With r2SCAN meta-GGA, we obtain for tetragonal AgCo7 [#123] (remark: doubtful: two programs disagree under PBEsol) a formation enthalpy of 0.11 eV atom⁻¹.
Calculations on cubic K3SH [#221] with DFT (PBEsol) yield a formation enthalpy of -0.66 eV atom⁻¹.
With r2SCAN meta-GGA, we obtain for MgAs3P [Pc] a formation enthalpy of -0.31 eV atom⁻¹.
Calculations on hexagonal SrP [#187] with r2SCAN meta-GGA yield a formation enthalpy of -1.19 eV atom⁻¹.
Calculations on Ca4Ga2Al [R-3m] with r²SCAN+SOC yield a formation enthalpy of -0.33 eV atom⁻¹.
Calculations on monoclinic Al2Se3 [#9] with DFT (PBEsol) yield a formation enthalpy of -0.81 eV atom⁻¹. Experimentally, Al2Se3 (Cc) has a formation enthalpy of -569 kJ/mol (298 K, thermochemical tables).
Calculations on tetragonal CsAgC2 [#123] with r2SCAN meta-GGA yield a formation enthalpy of 0.26 eV atom⁻¹.
Calculations on Cs2Ba2AsSb [P4mm] with DFT (PBEsol) yield a formation enthalpy of -0.76 eV atom⁻¹.
With PET-OMat-S (machine-learned potential), we obtain for tetragonal Mg2Mn2SeTe3 [#115] (remark: not the ground state) a formation enthalpy of -0.55 eV atom⁻¹.
Calculations on orthorhombic Sr2SiS4 [#40] with DFT (PBEsol) yield a formation enthalpy of -1.62 eV atom⁻¹.
With optB88-vdW, we obtain for orthorhombic TiW6Ga [#38] a formation enthalpy of 0.03 eV atom⁻¹.
With r2SCAN meta-GGA, we obtain for Ta4Pd5Au [Cmmm] a formation enthalpy of -0.27 eV atom⁻¹.